dichromium nitride (Cr$_2$N) [P$\bar{3}$1m, no. 162]
functional: r²SCANh
E$_{form}$: -0.36 eV/atom
measured: formation enthalpy = -126 kJ/mol (298 K)

δ-titanium hydride [Fm$\bar{3}$m, no. 225]
functional: SCAN
magnetic moment per atom: 0.08 Bohr magnetons per atom

reedmergnerite (NaSi$_3$BO$_8$)
functional: revPBE+D3
calculated minimum direct energy gap: 5.58 eV

rock-salt cesium fluoride [Fm$\bar{3}$m, no. 225]
functional: vdW-DF-cx
calculated energy gap: 5.59 eV
measured: band gap = 9.8 eV (NaCl structure)

wurtz-stannite copper zinc silicon sulfide
functional: revPBE
E$_{form}$: -0.50 eV/atom

empressite (AgTe)
functional: r²SCAN+rVV10, corrected for spin-orbit coupling
E$_{form}$: -0.05 eV/atom

HfB2O5 [P21/c]
functional: rVV10
elastic tensor component C$_{33}$: 423 GPa
elastic tensor component C$_{44}$: 144 GPa
elastic tensor component C$_{66}$: 125 GPa

zinc indium telluride (ZnIn$_2$Te$_4$) [I$\bar{4}$, no. 82]
functional: PBE+D3
calculated minimum direct energy gap: 0.91 eV
measured: smallest direct gap = 1.87 eV (reflectivity)

Ba2CoWO6 [Fm-3m]
functional: r²SCAN0
E$_{form}$: -2.78 eV/atom

HfGeO4 [I41/a]
functional: optB86b-vdW
volume: 10.4 Å3/atom
measured: volume = 10.34 Å³/atom (diffraction)

ilmenite NiTiO3 [R-3], on the r2SCAN+rVV10 structure
functional: DFT-HSE06
remark: on the structure from r²SCAN+rVV10, of the electrons alone, at long wavelengths
optical index n: 2.28
birefringence magnitude: 0.153

cubic boron arsenide [F$\bar{4}$3m, no. 216]
functional: optB88-vdW
bulk modulus B$_0$: 130 GPa
measured: bulk modulus = 148 GPa (cubic)

orthorhombic iodine
functional: rVV10
volume: 41.5 Å3/atom
measured: volume = 42.63 Å³/atom (diffraction)

calcium carbide (CaC$_2$) [I4/mmm, no. 139]
functional: DFT-r2SCAN
E$_{form}$: -0.14 eV/atom
measured: formation enthalpy = -59.8 kJ/mol (C11, 298 K)

forsterite (magnesium orthosilicate) [Pnma, no. 62]
functional: PBE+D3
volume: 10.4 Å3/atom
measured: volume = 10.33 Å³/atom (298 K, diffraction)

spinel zinc cobaltite
functional: r²SCAN0
calculated energy gap: 5.42 eV
measured: ZnCo2O4 (Fd-3m): band gap = 1.3 eV (film, x-ray photoemission and absorption with optical spectroscopy)

lithium tungstate (Li$_2$WO$_4$) [R$\bar{3}$, no. 148]
functional: r²SCANh
E$_{form}$: -2.40 eV/atom
measured: formation enthalpy = -1603 kJ/mol, or -2.373 eV/atom

Ba3Gd2P4S16 [Pbcn]
functional: DFT (LDA)
site-resolved spin magnetic moment of Gd: 6.87 μB

yttrium gallium garnet (Y$_3$Ga$_5$O$_{12}$) [Ia$\bar{3}$d, no. 230]
functional: vdW-DF2
volume: 12.5 Å3/atom
measured: volume = 11.55 Å³/atom (diffraction)

cesium hexafluorohafnate (Cs$_2$HfF$_6$) [P$\bar{3}$m1, no. 164]
functional: LAK
E$_{form}$: -3.82 eV/atom

NaCl-type potassium bromide, on the r2SCAN+rVV10 structure
functional: DFT-PBEsol
remark: on the structure from r²SCAN+rVV10, of the electrons alone, at long wavelengths
optical index n: 1.62
birefringence magnitude: 0.000
measured: refractive index = 1.537 (long-wavelength limit, n infinity)

titanite-type CaSi$_2$O$_5$
functional: r²SCANh
calculated energy gap: 6.84 eV

tetragonal TlSe [I4/mcm]
functional: DFT-PBE
E$_{form}$: -0.27 eV/atom
measured: formation enthalpy = -61.1 kJ/mol (tetragonal, 298 K)

strontium tetraborate (SrB$_4$O$_7$) [Pmn2$_1$, no. 31]
functional: DFT-HSE06
unit cell dimension a: 10.726 Å
measured: a = 10.711, b = 4.427, c = 4.235 Å (diffraction, on the paper's own axes)